First-principles data

Within r²SCAN, TiTa2Si6 (C222) (-3% uniaxial strain along [010], other dimensions held) is found to have a density of states within about 0.2 eV of the Fermi energy of 0.213 states/eV per atom, a ΔE vs. the undeformed cell of 16.77 meV atom⁻¹ and a σ (uniaxial, tension positive) of -13.04 GPa.

Within GGA-PBE, NaLiNb2Se6 (No. 146) is found to have a computed energy band gap of 0.55 eV.

Within MACE-MPA-0+D3(BJ) (machine-learned potential), Ga3ScO6 (No. 148) (R-3 order with 50% unlike pairs) is found to have an enthalpy of formation of -2.47 eV per atom.

Within r²SCAN, CoGa (No. 221) (on the lattice of RuGa) is found to have a density of states within about 0.2 eV of the Fermi energy of 0.619 states/eV per atom, an average Fermi velocity of 4.730 10⁵ m/s, a spin polarization near the Fermi level of -22.33 % and a highest spin magnetic moment among all atomic sites of 0.883 μ_B.

Within GGA-PBE, Cr2MoCN2 (No. 38) (at 6 GPa) is found to have a cell volume per atom of 8.7 Å^3/atom.

Within LDA, HfNb5N6 (C2/m) (-3.6% uniaxial strain along [100]) is found to have a density of states within about 0.4 eV of the Fermi energy of 0.350 states/eV per atom, a ΔE vs. the undeformed cell of 14.14 meV atom⁻¹ and a σ (uniaxial, tension positive) of -11.22 GPa.

Cs2InBiBrCl5 (No. 107) was studied in GGA-PBE, where its lattice parameter a equals 8.118 Å, its c equals 11.83 Å, its ρ_calc equals 3.608 g/cm³, its avg. NN distance rNN equals 2.986 Å, its shortest Bi–neighbor distance in the first coordination shell equals 2.734 Å and its longest Bi bond length in the first coordination shell equals 2.895 Å.

Experiment gives AgI (P6mm) a volume of 34.45 Å³/atom (diffraction). Within PBEsol+D3(BJ), NaCl-type AgI is found to have a cell volume per atom of 25.5 Å^3/atom.

Within PW91, W6Ir5Pt (No. 25) is found to have a cell volume per atom of 15.3 Å^3/atom.

Within PET-OMAD-S (machine-learned potential), Sr2TiN2Br2 (I4/mmm) (+1.6% uniaxial strain along [001]) is found to have a cell volume per atom of 19.9 Å^3/atom.

NiCu (R-3m) (on the lattice of PtCu) was studied in vdW-DF-cx, where its density of states within about 0.2 eV of the Fermi energy equals 1.132 states/eV per atom, its average Fermi velocity equals 2.746 10⁵ m/s, its spin polarization near the Fermi level equals -27.52 % and its highest spin magnetic moment among all atomic sites equals 0.146 μ_B.

Ni3CuIn2 (No. 187) (at 3 GPa) was studied in PET-OMat-S (machine-learned potential), where its cell volume per atom equals 14.0 Å^3/atom.

A sheet of VPd5Br2 was studied in GGA-PBEsol, where its avg. NN distance rNN equals 2.661 Å, its geometric thickness (center to center of the outermost atoms) equals 7.273 Å, its lattice parameter a equals 3.892 Å and its mean V-site bond distance (CN = 12) equals 2.695 Å.

Within WC, Ga2Ir (No. 123) is found to have a density of states within about 0.2 eV of the Fermi energy of 0.450 states/eV per atom.

Ti2WMoC4 (No. 12) (+1% biaxial strain in the (001) plane) was studied in GGA-PBE, where its computed energy band gap equals 0.00 eV.

Within r²SCAN, CsRbSiBrI5 (No. 44) (+2.4% biaxial strain in the (001) plane, other dimensions held) is found to have an avg. NN distance rNN of 2.937 Å, a shortest Rb–neighbor distance in the first coordination shell of 4.056 Å and a longest Rb bond length in the first coordination shell of 4.174 Å.

Within HSE06, Nb2TaN3 (P-6m2) is found to have a computed energy band gap of 0.00 eV.

Within PW91, Sr2ZrRuO6 (P4/mmm) (remark: not the ground state) is found to have a magnetization M of 0.15 Bohr magnetons per atom.

Within WC, ordered Zr0.5Ti0.5Si (No. 6) is found to have a density of states within about 0.4 eV of the Fermi energy of 0.368 states/eV per atom.

Within GGA-PBE, In2BNAs2 (P3m1) is found to have a cell volume per atom of 19.6 Å^3/atom.

In the lab, ZrO2 (phase not stated) shows an electronic permittivity of 4.8 (refractive index squared) and a refractive index of 2.15. Within GGA-PBEsol, ZrO2 (No. 60) is found to have a mean electronic dielectric constant ε∞ of 5.174 and a directionally averaged long-wavelength refractive index of 2.275.

When HfO2 (P21/c) is measured, the formation enthalpy is -1113 kJ/mol (monoclinic, 298 K). monoclinic HfO2 (No. 14) was studied in MACE-MPA-0+D3(BJ) (machine-learned potential), where its enthalpy of formation equals -3.80 eV per atom.

ordered PtGe0.5Si0.5 (No. 51) (+1% biaxial strain in the (001) plane) was studied in GGA-PBEsol (remark: doubtful), where its ΔE vs. the undeformed cell equals 2.065 meV atom⁻¹.

Within SevenNet-l3i5 (machine-learned potential), TaMoN2 (No. 164) is found to have a cell volume per atom of 10.9 Å^3/atom.